First-principles data

Task: estimate the AM05 result for TiHf2NbO8 (space group C2/m) (remark: doubtful).
Answer: cell volume per atom 11.8 Å³/atom

Task: estimate the PBE+D3(BJ) result for wurtzite ZnSe.
Answer: cell volume per atom 23.3 Å³/atom
In the lab, it shows a volume of 22.39 Å³/atom (diffraction).

Q: What does DFT (PBE) give for TiRuO4 (space group Cmmm)?
A: The cell volume per atom is 10.8 Å³/atom.

Task: estimate the MACE-MPA-0 (machine-learned potential) result for Mg6TeSe5 (space group P31m).
Answer: cell volume per atom 28.2 Å³/atom

Task: estimate the GFN1-xTB (tight binding) result for Ga4As3P (space group P-43m).
Answer: cell volume per atom 23.6 Å³/atom

Task: estimate the DFT (PBE) result for Ca2AsH (space group P4/mmm).
Answer: cell volume per atom 22.4 Å³/atom

Task: estimate the DFT (r2SCAN) result for RuNiGe2 (space group P2_1).
Answer: cell volume per atom 13.4 Å³/atom

Q: What does PET-OMat-S (machine-learned potential) give for GaAlNAs (space group R3m)?
A: The cell volume per atom is 16.5 Å³/atom.